Calculated properties

- VFe5Sn2Ge2 (Cm, monoclinic): DFT-r2SCAN (remark: doubtful: it includes the strain energy of another functional's geometry) formation energy 0.03 eV/atom
- hafnium(IV) silicate (HfSiO4) (F-43m, cubic): MACE-MPA-0 (machine-learned potential) volume 23.4 Å³/atom; vs measured: HfSiO4 (I41/amd): volume 10.73 Å³/atom (diffraction)
- Pb2ZnS3 (P3m1, trigonal): MS2 (remark: doubtful: it includes the strain energy of another functional's geometry) formation energy -0.43 eV/atom
- Hg2PBr (R3m): RPBE density of states within about 0.2 eV of the Fermi level 0.119 states/eV per atom
- orthorhombic barium metatitanate, at 6 GPa: GW (G₀W₀@LDA) theoretical smallest direct gap 4.044 eV; vs measured: BaTiO3 (tetragonal, P4mm) at ambient pressure: smallest direct gap 3.13 eV (single crystal, 298 K, from k^2 extrapolation, optical absorption edge)
- gallium mononitride (GaN), (0001)-plane biaxial strain: +1.2%: SevenNet-0 (machine-learned potential) energy relative to the unstrained cell 3.963 meV/atom, mean in-plane stress, positive in tension 4.409 GPa
- Ta3VS10 (Pmm2, orthorhombic), at 2 GPa: DFT-PBE theoretical band gap 0.00 eV
- Hf2TiS3Se3, sheet, +1% biaxial strain in its plane: PET-OMat-S+D3(BJ) (machine-learned potential) energy relative to the unstrained cell 1.943 meV/atom, mean in-plane stress, positive in tension 0.825 N/m